1. B4 Os1 W1 in P-6m2, #187: r2SCAN volume 9 Å³ per atom
2. Ag grown at 260 K and 0.05 ML/s on Ag(100) under a strain of +2%: PBE descent barrier 0.453 eV
3. Be1 Li1 N1 in P2_1/c, #14: r2SCAN energy of formation -1.0 eV per atom
4. CsLaTe2 in R-3m: HSE06 calculated band gap 2.2 eV
5. Ca1 Se2 Sn1 in R-3m, #166: r2SCAN volume 27 Å³ per atom
6. Cl2 S2 Zn3 in C2, #5: r2SCAN energy of formation -1.1 eV per atom
7. Si:Al ([Al] = 10^18.5 cm⁻³) grown at 1200 °C: r2SCAN log10 of the holes per cm³ 18.46, acceptor level 0.0334 eV, log10 of the solubility per cm³ 19.92
8. K1 O2 Y1 in R-3m, #166: r2SCAN net moment 0.0 μB per atom
9. La1 Na1 in P-3m1, #164, face: (0 0 1): BEEF-vdW, with faces that a learned potential relaxed and DFT didn't formation energy of a 5 nm particle, from slabs that a learned potential relaxed and DFT didn't 0.181 eV per atom
10. Ba1 I3 K1 in R-3, #148: r2SCAN+rVV10 net moment 0.0 μB per atom
11. Cs2 F2 H1 K1 in I4/mmm, #139: r2SCAN+rVV10 density 3.80 g/cm³, energy above competing phases 26 meV/atom, cohesive energy 3.13 eV/atom
12. yttrium sulfofluoride (YSF) in P2_13, #198: r2SCAN+D4 net moment 0.0 μB per atom
13. Cs1 La3 Sb2 Te2 in P6_3/mmc, #194: r2SCAN+rVV10 density 5.63 g/cm³, energy above competing phases 5 meV/atom, cohesive energy 4.64 eV/atom
14. As2 Cu4 Eu1 in R-3m, #166, H interstitial: r2SCAN binding energy of one added H atom -0.35 eV, volume that one added H atom takes up 3.6 Å³, change of the cell's net moment with one H atom added -0.23 μB
15. cubic YHO in F-43m: PBEsol ΔSCF, scaled to measurement estimated energy of Ce³⁺'s lowest 4f-5d absorption 2.46 eV
16. Cd1 F6 Na1 Y1 in P3, #143: r2SCAN+rVV10 density-of-states mass of the electrons 0.59 mₑ, electron mass in the lightest direction 0.54 mₑ, electron mass in the heaviest direction 0.63 mₑ, electrons' distance to the next band at their edge 3.19 eV, density-of-states mass of the holes 20.70 mₑ, hole mass in the lightest direction 5.28 mₑ
17. Al1 C1 Tb3 in Pm-3m, #221: r2SCAN (remark: 4f moments left out) net moment 0.0 μB per atom
18. CaPdH in P4/mmm, (110) surface: r2SCAN work function 2.6 eV
19. gold monoselenide (AuSe) in Fmmm, #69: vdW-DF-cx exfoliation energy 24.9 meV/Å²
20. Ga2 Pt2 Sn1 in P6_3/mmc, #194: r2SCAN volume 19 Å³ per atom
21. Be12 Hf5 La3 in R-3m, #166: r2SCAN energy of formation -0.1 eV per atom
22. tribarium diarsenide (Ba3As2) in Cmcm, #63: HSE06 calculated band gap 0.1 eV
23. LiBa3Pd6Ag2 in R-3m, no spin: r2SCAN density 8.37 g/cm³, cohesive energy 3.65 eV/atom, states at Fermi level 0.25 per eV per atom
24. ZrO2: monoclinic ZrO2 with 1 C and 1 Y added, and 1 Zr removed, in charge state −1, structure d6d95b: PBEsol energy from the start -0.14 eV